Task: estimate the DFT (PBEsol) result for a (11-20)-oriented AlB3N4 surface in R3m (6.7 Å thick layer).
Answer: E_vac − E_VBM 5.36 eV

Q: What does r2SCAN meta-GGA give for C at the N position (CN) (site 1 of 4) in Al2GaN2P in P3m1 (6.25% C-doped)?
A: The average DOS within approximately ±0.4 eV of the Fermi level is 0.051 states/eV per atom.

Q: What does HSE06 hybrid DFT give for Si at the C position (SiC) in Nb4TiC4 in I4/m (site fraction 1/16)?
A: The average DOS within approximately ±0.4 eV of the Fermi level is 0.317 states/eV per atom.

Task: estimate the MEAM (force field) result for a (11-20)-oriented Pd3Co5 surface in R3m (6.5 Å thick layer).
Answer: surface energy γ 1.99 J/m2

Q: What does r2SCAN meta-GGA give for a (110)-cut slab of In2Y3La (thickness ≈ 9 Å, indexed as {10-10} in the underlying hexagonal cell, Ga substituted for the outermost In)?
A: The calculated energy gap is 0.00 eV.

Q: What does r2SCAN meta-GGA give for a (100)-oriented ScYMg surface in P4/nmm (5.0 Å thick layer)?
A: The average DOS within approximately ±0.2 eV of the Fermi level is 1.595 states/eV per atom.

Task: estimate the DFT (PBEsol) result for Sn substituting for Ga (site 4 of 7) in Ga7AlP2Sb6 in Cm (1 in 21) (remark: doubtful).
Answer: total spin moment ms of the cell 0.375 Bohr magnetons and largest atomic spin magnetic moment 0.052 Bohr magnetons

Task: estimate the HSE06 hybrid DFT result for As substituting for W in wolframite-type MgWO4 in P2/c (1 in 8).
Answer: cell parameter a 4.665 Å, unit cell dimension b 5.663 Å, c-axis lattice parameter 4.917 Å, avg. dopant–NN distance (6 neighbors) 1.830 Å and ΔV/V (per-atom volumes) -0.954 %

Q: What does r2SCAN+rVV10 give for neutral F in an interstitial position (F(i)) in FeCa6N5 in P63/mcm (24-atom supercell) (remark: doubtful: the average over energy may be far from the value at the Fermi level itself, and can even change the other way)?
A: The average DOS within approximately ±0.4 eV of the Fermi level is 0.130 states/eV per atom and the spin polarisation in the vicinity of the Fermi level is 83.18 %.

Q: What does r2SCAN meta-GGA give for NbTi2Mg in P4/mmm?
A: The average DOS within approximately ±0.4 eV of the Fermi level is 1.237 states/eV per atom.

Task: estimate the HSE06 hybrid DFT result for a (10-11)-oriented CeLi2N2 surface in P-3m1 (10.7 Å thick layer).
Answer: EA 1.22 eV

Task: estimate the r2SCAN+D3(BJ) result for ZnP2 in Pna21.
Answer: volume 19.3 Å³/atom
Measurements on ZnP2 (P41212) find a volume of 19.99 Å³/atom (diffraction).

Task: estimate the mBEEF result for a neutral Se vacancy (VSe) (3-fold site) in HfLi2K2Se4 in C2/m (27-atom supercell, referenced to the pure elements) (remark: doubtful: it includes the strain energy of another functional's geometry).
Answer: ΔEf 3.91 eV

Task: estimate the HSE06 hybrid DFT result for PtKRbTe2 in Imm2.
Answer: volume 34.4 Å³/atom

Q: What does r2SCAN meta-GGA give for a (10-10)-oriented Sn3CdSe4 surface in R-3m (3.6 Å thick layer)?
A: The EA is 4.35 eV.

Q: What does PET-MAD-S 1.6 (machine-learned potential) give for a (110)-oriented GaBa5 surface in P4/mmm (8.8 Å thick layer)?
A: The surface energy γ is 0.33 J/m2.

Task: estimate the N12 result for In2AuSrGe in I4mm.
Answer: average DOS within approximately ±0.4 eV of the Fermi level 0.324 states/eV per atom

Task: estimate the r2SCAN+SOC result for Y substituting for Ti in C15 TiCo2 in Fd-3m (1 in 8).
Answer: ΔE_sub 0.92 eV

Q: What does BEEF-vdW give for a (110)-oriented CuIrLaCa surface in Amm2 (8.6 Å thick layer)?
A: The E_vac − EF is 3.27 eV.

Task: estimate the DFT (PBEsol) result for a neutral In vacancy (VIn) (12-fold site) in In5NiY3 in P31m (27-atom supercell).
Answer: average DOS within approximately ±0.4 eV of the Fermi level 0.471 states/eV per atom

Q: What does r2SCAN meta-GGA give for Fe at the Ru position (FeRu) (next to 4 Al and 4 Ti) in AlRu4Ti3 in Pmmm (site fraction 1/16)?
A: The cell parameter a is 3.050 Å, the unit cell dimension b is 4.288 Å, the c-axis lattice parameter is 8.577 Å, the avg. dopant–NN distance (8 neighbors) is 2.573 Å and the ΔV/V (per-atom volumes) is -0.698 %.

Task: estimate the DFT (PBEsol) result for a neutral Zr vacancy (site 3 of 4) in ScZr9In2 in P4/mmm (24-atom cell).
Answer: average DOS within approximately ±0.4 eV of the Fermi level 1.107 states/eV per atom

Task: estimate the MACE-MPA-0 (machine-learned potential) result for a (010)-oriented IrCeSr2O6 surface in P21/c (11.7 Å thick layer).
Answer: surface energy γ 1.01 J/m2

Task: estimate the r2SCAN meta-GGA result for a neutral Se vacancy (VSe) (next to 3 Cr and 1 Ni) in NiCr4InSe8 in F-43m (28-atom supercell) (remark: doubtful).
Answer: average DOS within approximately ±0.4 eV of the Fermi level 0.262 states/eV per atom, spin polarisation in the vicinity of the Fermi level 54.22 %, total spin moment ms of the cell 25.95 Bohr magnetons and largest atomic spin magnetic moment 3.410 Bohr magnetons